α-PbO2 in Pbcn, -0.8% uniaxial strain along [100] / PBEsol / volume 14 Å³ per atom; vs observed: unstrained PbO2 (Pbcn): volume 13.49 Å³/atom (diffraction)
zirconium molybdate (ZrMo2O8) in C2/m, No. 12, ε_[001] = -0.8%, uniaxial / r²SCAN+D3(BJ) / volume 14 Å³ per atom; vs observed: unstrained ZrMo2O8 (C2/c): volume 13.00 Å³/atom (diffraction)
Ga2InNi6 in C2/m, No. 12 / PET-OMat-S (machine-learned potential) / volume 13 Å³ per atom
CaPdSi2Ge in I4mm / GAM (remark: doubtful: it relaxed to a cell whose proportions differ from the given one's by over 8%) / volume 18 Å³ per atom
CoIn2 in Fddd, No. 70, ε_[001] = +1.5%, uniaxial / PBEsol / volume 18 Å³ per atom; vs observed: unstrained CoIn2 (Fddd): volume 18.46 Å³/atom (diffraction)
barium iridate (BaIrO3) in P6_3/mmc, No. 194 / r²SCAN+rVV10 / volume 14 Å³ per atom; vs observed: BaIrO3 (Pm-3m): volume 13.79 Å³/atom (diffraction)
diniobium carbide (Nb2C) in P-3m1, No. 164, under biaxial strain of +1% in the (11-20) plane / HSEsol / volume 14 Å³ per atom
Mg4MnCd3S4Te4 in Cm / PBEsol / volume 28 Å³ per atom
Cu3O5Sr2 in Cmmm, No. 65, under biaxial strain of +2% in the (010) plane / HSE06 / volume 14 Å³ per atom
Ba4Ge3Si in Cm, No. 8, ε_[010] = -0.8%, uniaxial / MACE-MPA-0 (machine-learned potential) / volume 33 Å³ per atom
CdSn2Te3 in I4/mmm, No. 139 / MACE-MPA-0 (machine-learned potential) / volume 31 Å³ per atom
C10H10Cl2HgN6O2 in P-1, No. 2, at 1 GPa / HSE06+D3 / volume 11 Å³ per atom; vs observed: C10H10Cl2HgN6O2 (P-1) at ambient pressure: volume 11.54 Å³/atom (298 K, diffraction)
Sr2Pt6Sn in C2/m / r2SCAN / volume 20 Å³ per atom
Al3MnSi2Zr3 in P-62m, No. 189 / SevenNet-l3i5 (machine-learned potential) / volume 17 Å³ per atom
Al2Ni4ScTi in P-6m2, No. 187 / TM / volume 14 Å³ per atom
51R-silicon carbide, ε_[0001] = +3.6%, uniaxial / Tersoff (force field) / volume 10 Å³ per atom; vs observed: unstrained SiC (51-layer polytype, R3m): volume 10.34 Å³/atom (diffraction)